Simulation summary

## Si3Ge2C (space group Pm)
PW91 results
remark: doubtful: it includes the strain energy of another functional's geometry
E_f: 0.31 eV per atom

## HfSeTe (space group P3m1), sheet, 1 layer
PET-MAD-S 1.6 (machine-learned potential) results
remark: doubtful: it includes the strain energy of another functional's geometry
E_f: -1.24 eV per atom

## monoclinic MgSn2GeO4 (space group Pm)
rVV10 results
E_f: -1.63 eV per atom

## monoclinic InGaAl2Sb4 (space group Cm)
r²SCAN results
E_f: -0.24 eV per atom

## Sc2In (space group P63/mmc)
MACE-MPA-0 (machine-learned potential) results
E_f: -0.38 eV per atom

## β-trisilicon tetranitride
PBE results
remark: doubtful: it includes the strain energy of another functional's geometry
E_f: -1.10 eV per atom
lab value: formation enthalpy -828 kJ/mol, or -1.226 eV/atom (powder, 298.15 K, fluorine combustion calorimetry)

## tetragonal HfTaNbC3 (space group I4mm)
PBE results
E_f: -0.76 eV per atom

## alpha-quartz germanium oxide (space group P3221)
SCAN results
remark: doubtful: it includes the strain energy of another functional's geometry
E_f: -1.78 eV per atom
lab value: formation enthalpy -132.6 kcal/mol (hexagonal)

## rhombohedral Zr2Ta3 (space group R-3m)
RPBE results
remark: doubtful: it includes the strain energy of another functional's geometry
E_f: 0.16 eV per atom

## cubic InW3 (space group Fm-3m)
PBE results
E_f: 0.60 eV per atom

## trigonal ordered Mg0.5Zn0.5O (space group P3m1)
MACE-MPA-0+D3(BJ) (machine-learned potential) results
E_f: -2.21 eV per atom

## trigonal Au2CuSn3 (space group P-3m1)
vdW-DF-cx results
remark: doubtful: it includes the strain energy of another functional's geometry
E_f: -0.08 eV per atom

## tetragonal AlIn2GaTe4 (space group I422)
PET-OMat-S (machine-learned potential) results
E_f: -0.14 eV per atom

## orthorhombic ordered Ge0.75Si0.25 (space group Pmn21)
PET-MAD-S 1.6 (machine-learned potential) results
E_f: 0.02 eV per atom

## tetragonal strontium titanium oxide (space group I4/mcm)
vdW-DF-cx results
remark: doubtful: it includes the strain energy of another functional's geometry
E_f: -3.39 eV per atom
lab value: SrTiO3 (Pm-3m): formation enthalpy -1671 kJ/mol, or -3.463 eV/atom (298 K, Kubaschewski's thermochemical tables)

## Sn2GeSiO8 (space group Pm)
PBEsol results
remark: doubtful: it includes the strain energy of another functional's geometry
E_f: -1.94 eV per atom